Calculated properties

ZrVSe2Te2, sheet, +2.4% biaxial strain in its plane / PW91 / calculated band gap 0.0 eV
In3GaTeSe3 [P3m1], +1.2% biaxial strain in the (0001) plane / HSE (remark: doubtful: the step to a band edge, which was taken from another method's bands, may not hold here) / calculated band gap 0.5 eV
TlLa3 [No. 221], +2.4% biaxial strain in (001), no Poisson relaxation / GGA-PBEsol / calculated band gap 0.0 eV [experiment: unstrained TlLa3 (L1_2, AuCu3 type, Pm-3m): band gap = 0 eV (a metal, no gap)]
ordered GeS0.8Se0.2 [No. 71] / DFT-LDA / calculated band gap 0.0 eV
alpha-Si3N4 [No. 159], +3% (11-20) biaxial strain / GGA-PBE / calculated band gap 4.5 eV [experiment: unstrained Si3N4 (P31c): optical gap = 5.6 eV (powder, diffuse reflectance edge)]
Ni4Hg3Sn3 [P2/m], +1.5% biaxial strain in the (001) plane / GGA-PBE / calculated band gap 0.0 eV
Mo2Zr3N5 [No. 166] / WC / calculated band gap 0.0 eV
RuTiSr2O6 [No. 87], -1% (110) biaxial strain / GGA-PBE / calculated band gap 0.0 eV